DFT results

## K4IBrCl2F4 [Amm2, No. 38]
PBEsol results
calculated band gap: 1.83 eV

## Sc-Zn compound Sc2Zn [I4/mmm, No. 139]
HSE06 results
calculated band gap: 0.00 eV

## KZrTe2 (potassium zirconium telluride) [R3m, No. 160], (11-20) slab, 8.1 Å thin film
HSE06 results
calculated band gap: 0.00 eV

## In4GaAs5 (indium gallium arsenide) [I-4, No. 82], (100) slab, 9.5 Å thin film
MS0 results
calculated band gap: 0.94 eV
observed: In0.8Ga0.2As (alloy, zinc blende, F-43m): band gap 0.56 eV (film, 77 K, photoluminescence)